[LDA] fluorite-type LaH2, +1% (001) biaxial strain, out-of-plane dimension fixed: theoretical Eg = 0.00 eV; vs experiment: unstrained LaH2 (Fm-3m): band gap = 0 eV (metallic, no gap)
[MS2] scandium yttrium aluminum nitride ScYAl2N4 in #99: theoretical Eg = 0.55 eV
[GW (G₀W₀@PBE)] GaAlN2 in P3m1, +3% biaxial strain in the (0001) plane: theoretical Eg = 3.82 eV
[PBEsol] antifluorite Na2S: theoretical Eg = 2.42 eV
[HSEsol] NaNCO in R3m, -1.2% biaxial strain in the (0001) plane: theoretical Eg = 5.91 eV
[PBEsol] LiLa3 intermetallic in #221: theoretical Eg = 0.00 eV
[WC] HfNi2 intermetallic in #227, lattice fixed to that of HfW2: theoretical Eg = 0.00 eV
[PBEsol] sodium indium selenide NaInSe2 in #166: theoretical Eg = 1.01 eV
[BLYP] RbO3Br in #160, (0001)-plane biaxial strain: -1% (remark: doubtful: it relaxed to a cell whose proportions differ from the given one's by over 8%): theoretical Eg = 3.53 eV
[PBEsol] InGaNAs in #160: theoretical Eg = 0.00 eV
[HSE06@PBE] rock-salt NaF in Fm-3m, +2% uniaxial strain along [111]: theoretical Eg = 8.36 eV; vs experiment: unstrained NaF (Fm-3m): band gap = 11.5 eV
[PBEsol] Cs2AgSbCl6 double perovskite, +3.6% (111) biaxial strain, out-of-plane dimension fixed: theoretical Eg = 1.22 eV